Simulation summary

compound; space group; case; method; volume per atom [Å³/atom]; experimental value
palladium iridium platinum germanide (Pd3IrPt2Ge3); Pm, monoclinic; (010)-plane biaxial strain: -1.5%; DFT (PBEsol); 14.9; -
Ga2AlAs3; Imm2; -0.8% biaxial strain in the (001) plane; GFN1-xTB (tight binding); 23.0; -
TiTa intermetallic; P4/mmm, tetragonal; -; PET-OMat-S (machine-learned potential); 18.0; -
tungsten titanium sulfide (WTiS4); Imma, orthorhombic; P = 10 GPa; PET-MAD-S 1.6 (machine-learned potential); 16.4; -
K2AgCl3; P-3m1; -; DFT-LDA; 24.4; -
Ge3Si; R3m; -1% biaxial strain in the (10-10) plane; Tersoff (force field); 21.6; -
zirconium titanium silicide (ZrTi3Si4); Pmmm, orthorhombic; -; PET-MAD-S 1.6 (machine-learned potential); 15.4; -
GeO2 (germanium dioxide); I41/amd, tetragonal; -; AM05; 10.6; GeO2 (P42/mnm): volume 9.21 Å³/atom (diffraction)
bismuth aluminum oxide (BiAl3O6); R3, rhombohedral; -; DFT (PBEsol); 10.0; -
In3AlGa2P3As3; P31c, trigonal; -; DFT (PBE); 25.0; -
As2AlB3N6; P3m1, trigonal; -; PBE+D3(BJ); 10.9; -
Sn3PO4F3; R3; -; DFT (PBE); 18.4; volume 17.34 Å³/atom (diffraction)
γ-copper(I) bromide; F-43m, cubic; -; PBEsol+D3(BJ); 20.9; volume 23.09 Å³/atom (diffraction)
NiIn2 intermetallic; P-3m1, trigonal; -; DFT (PBE); 20.1; -
titanium palladium silicide (TiPdSi2); P21/m, monoclinic; P = 9 GPa; optB88-vdW; 14.5; -
CO2 (carbon dioxide); Fm-3m, cubic; -; SevenNet-l3i5 (machine-learned potential); 7.4; CO2 (Pa-3): volume 14.82 Å³/atom (150 K, diffraction)
MgCdCu4Si2Se8; Pm, monoclinic; (001)-plane biaxial strain: -1%; CHGNet 0.3.0 (machine-learned potential); 22.8; -
β-indium monoselenide; P63/mmc, hexagonal; (0001)-plane biaxial strain: -4.5%; PBE+D3; 28.5; -
Hf3CN2; P-3m1; -; DFT (PBEsol); 11.6; -
yttrium indium aluminum oxide (YInAl2O6); R32, rhombohedral; (0001)-plane biaxial strain: -2%; DFT (PBE); 10.0; -
calcium manganese oxide (CaMn4O8); R-3m, rhombohedral; (0001)-plane biaxial strain: -1%; DFT (PBEsol); 11.5; -
SnSiO4; C2, monoclinic; -; DFT (PBE); 18.4; -
tantalum niobium silicide (Ta2NbSi6); C222, orthorhombic; -; DFT (PBEsol); 14.3; -
gallium aluminum phosphide (GaAlP2); P3m1, trigonal; P = 8 GPa; DFT (PBEsol); 18.7; -